PBE run on Cu2InAlS4 [I-4], +2% biaxial strain in the (001) plane, other dimensions held finished: elastic strain energy = 7.010 meV atom⁻¹, half-trace of the in-plane stress tensor (compression negative) = 2.790 GPa
PBEsol run on cubic AlAgCaLi [F-43m], under 10 GPa pressure finished: volume per atom = 17 Å^3/atom
PBE run on Mo6IrPt [Pm-3] finished: ΔHf = -0.1 eV/atom
PBE run on GaS [I4/mcm], at 2 GPa (remark: doubtful: the gap is so narrow that the bands may be crossed or inverted) finished: calculated E_gap = 0.1 eV; vs expt.: GaS (P63/mmc) at ambient pressure: band gap = 2.5 eV
PBEsol run on monoclinic LuYMg8Rb2Sb8 [C2/m], biaxially strained by +2% in the (001) plane finished: mh* (harmonic average over directions) = 0.199 m0, elastic strain energy = 5.240 meV atom⁻¹, half-trace of the in-plane stress tensor (compression negative) = 1.418 GPa
r2SCAN run on monoclinic Zn3CdS4 [Pm], biaxially strained by -1.6% in the (100) plane finished: calculated E_gap = 2.3 eV; vs expt.: Cd0.25Zn0.75S (alloy, P63mc): band gap = 3.2 eV (film, optical absorption)
PET-OMat-S (machine-learned potential) run on 3R-InCuO2, biaxially strained by +1% in the (10-10) plane finished: elastic strain energy = 2.135 meV atom⁻¹, half-trace of the in-plane stress tensor (compression negative) = 2.391 GPa
GLLB-SC run on trigonal Sn2GeSeTe2 [P3m1], biaxially strained by +1% in the (0001) plane finished: mh* (harmonic average over directions) = 0.083 m0
PET-OMat-S+D3(BJ) (machine-learned potential) run on TaNb2AsO10 [P-4] finished: volume per atom = 13 Å^3/atom
r2SCAN run on KLaSn2O6 [P4/mmm], +2% biaxial strain in the (001) plane finished: elastic strain energy = 10.06 meV atom⁻¹, half-trace of the in-plane stress tensor (compression negative) = 6.113 GPa
rSCAN run on NbSnSe2Te2 [P2/m] (remark: doubtful: it includes the strain energy of another functional's geometry) finished: ΔHf = -0.5 eV/atom
PBEsol run on TiSiO4 [C2] (remark: doubtful) finished: electron effective mass m* = 6.15 m0